Calculated properties

r²SCAN+rVV10 gives SiP2O7 (silicon pyrophosphate) (space group P21/c, no. 14) a compression modulus of 193 GPa. r2SCAN gives La3Ta2N6 (space group I4/mmm) a compression modulus of 172 GPa. r²SCAN+rVV10 predicts that ThNiIn (space group P-62m) has a compression modulus of 107 GPa. r²SCAN+U gives SrMn2F6 (space group P-31m, no. 162) a compression modulus of 66 GPa. r²SCAN+U gives LiV4O10 (space group Pmn21, no. 31) a compression modulus of 55 GPa. r2SCAN gives NiRu3Ga4 (space group Pmmm) a compression modulus of 211 GPa. r²SCAN+rVV10 predicts that AgMg2GaTe4 (space group I-42m, no. 121) has a compression modulus of 43 GPa. r²SCAN+U gives Cd2OS (space group I-42d, no. 122) a compression modulus of 81 GPa. r2SCAN gives Dy3Co6Ge5 (space group Immm, no. 71) a compression modulus of 121 GPa. r2SCAN gives BeB12C2 (space group R-3m) a compression modulus of 229 GPa. r2SCAN gives MgAl2SiN4 (space group Pc, no. 7) a compression modulus of 199 GPa. r2SCAN gives NaBeP (space group P63/mmc, no. 194) a compression modulus of 55 GPa. r2SCAN predicts that RbLiZn3O4 (space group Cm, no. 8) has a compression modulus of 94 GPa. PBEsol gives MAX-phase chromium aluminum carbide a compression modulus of 203 GPa. Experiment gives it a bulk modulus of 138 GPa (polycrystal, ultrasonic speeds of sound). r2SCAN predicts that Cs2KSbBr6 (space group Fm-3m, no. 225) has a compression modulus of 15 GPa. r2SCAN predicts that LiMnH3 (space group Pmmn, no. 59) has a compression modulus of 67 GPa.